First-principles data

Q: What does PET-OMAD-S (machine-learned potential) give for TaWMo in I4mm?
A: The enthalpy of formation is -0.12 eV/atom.

Task: estimate the MACE-MPA-0 (machine-learned potential) result for a sheet of SbPO4 in P21/m (1 layer) (remark: doubtful: it includes the strain energy of another functional's geometry).
Answer: enthalpy of formation -2.03 eV/atom

Q: What does PET-OMat-S (machine-learned potential) give for a neutral lithium vacancy (14-fold site) in trigonal Li₃YBi₂ in P3̄m1, no. 164 (36-atom cell, from the pure elements)?
A: The defect formation enthalpy ΔHf is 0.82 eV.

Q: What does PET-MAD-S 1.6 (machine-learned potential) give for hcp gold in P6₃/mmc, no. 194?
A: The V/N is 17.9 Å^3/atom.
In experiments on it, the volume is 17.77 Å³/atom (diffraction).

Q: What does MACE-MPA-0 (machine-learned potential) give for tetragonal Y₂O₃ (yttrium sesquioxide) in P4̄2₁c, no. 114?
A: The enthalpy of formation is -3.50 eV/atom.
As measured, Y2O3 (Ia-3) has a formation enthalpy of -1907 kJ/mol (298 K).

Task: estimate the LAK result for a neutral Cs vacancy in Cs2NbF6 in P-3m1 (27-atom cell, from the pure elements) (remark: doubtful: it includes the strain energy of another functional's geometry).
Answer: defect formation enthalpy ΔHf 2.22 eV

Task: estimate the DFT-PBEsol result for orthorhombic ordered HgSe₀.₅Te₀.₅ in Pmc2₁, no. 26.
Answer: enthalpy of formation -0.19 eV/atom

Task: estimate the r²SCAN+rVV10 result for a (1 1 0) slab of clausthalite (lead monoselenide) (8.8 Å film) (remark: doubtful: it includes the strain energy of another functional's geometry).
Answer: E_surf 0.47 J m⁻²